First-principles data

GGA-PBEsol gives MgTa2O6 (P42/mnm) a formation energy of -2.9 eV per atom. optB88-vdW predicts that Heusler Pd$_{2}$SnTi (Fm$\bar{3}$m, no. 225) has a formation energy of -0.6 eV per atom. BEEF-vdW gives In(OH)3 (R-3) a calculated least direct gap of 2.92 eV. In experiments on In(OH)3 (cubic, Im-3), the band gap is 4.99 eV (powder, UV-vis diffuse reflectance). HSE gives foordite (tin niobate) a volume of 13 Å³ per atom. In the lab, it shows a volume of 12.87 Å³/atom (diffraction). HSE predicts that chalcopyrite zinc germanium diarsenide has a formation energy of -0.2 eV per atom. Experiment gives it a formation enthalpy of -73.2 kJ/mol, or -0.19 eV/atom. GGA-PBE predicts that Cl$_{7}$Nb$_{3}$Se$_{5}$ (P2$_{1}$/m, no. 11) (remark: it relaxed far from the starting structure) has a volume of 32 Å³ per atom. Experimentally, Cl7Nb3Se5 (P21/m) has a volume of 24.81 Å³/atom (diffraction). LC-ωPBE gives β-strontium carbodiimide (structure relaxed at the r²SCAN level) a calculated band gap of 9.6 eV. MS2 gives cubic strontium titanium oxide (Pm$\bar{3}$m, no. 221) an elastic constant C33 of 351 GPa, an elastic constant C44 of 120 GPa and an elastic constant C66 of 120 GPa. Measurements on SrTiO3 (Pm-3m) find a C44 of 123.6 GPa (cubic, single crystal). revPBE predicts that orthorhombic lithium copper vanadate (remark: it relaxed far from the starting structure) has a lattice constant a of 5.564 Å, a lattice constant b of 5.619 Å and a lattice constant c of 11.448 Å. Experimentally, LiCuVO4 (Imma) has a = 5.662, b = 5.809, c = 8.758 Å (diffraction, on the paper's own axes). HSE gives CsCl-type caesium iodide an isotropic shear modulus of 5.86 GPa, an isotropic Young's modulus of 14.7 GPa, an isotropic Poisson's ratio of 0.258, an elastic constant C11 of 21.9 GPa, an elastic constant C12 of 4.2 GPa and an elastic constant C13 of 4.2 GPa. As measured, it has a shear modulus of 7.3 GPa (CsCl type), a Young's modulus of 18 GPa, a Poisson's ratio of 0.258 (CsCl type, 298 K, Hill average of measured single-crystal constants, ultrasonic pulse), a C11 of 24.46 GPa (CsCl type, single crystal, 298 K, adiabatic) and a C12 of 6.6 GPa (CsCl structure, 298 K, adiabatic). r²SCAN gives sodium lutetium sulfide (NaLuS$_{2}$) (R$\bar{3}$m, no. 166) a lattice constant a of 3.886 Å and a lattice constant c of 19.825 Å. Experiment gives NaLuS2 (R-3m) a = 3.891, c = 19.85 Å (300 K, diffraction). r²SCAN+rVV10 gives B2 OsTi a cohesive energy of 7.55 eV per atom. PET-OMat (a learned potential that was trained on PBE), at its own relaxed structure and not DFT's gives MnIrSn (F-43m) a volume of 19 Å³ per atom. In experiments on it, the volume is 19.69 Å³/atom (diffraction). vdW-DF-cx predicts that orthorhombic zinc monoarsenide has a volume of 19 Å³ per atom. Measurements on it find a volume of 19.46 Å³/atom (100 K, diffraction). HSEsol gives huanzalaite (magnesium tungsten oxide) a calculated least direct gap of 5.06 eV. When it is measured, the band gap is 4.06 eV (wolframite, monoclinic). optB88-vdW gives RbTbSe2 (R-3m) a volume of 31 Å³ per atom. When RbTbSe2 (R-3m) is measured, the volume is 30.37 Å³/atom (153 K, diffraction).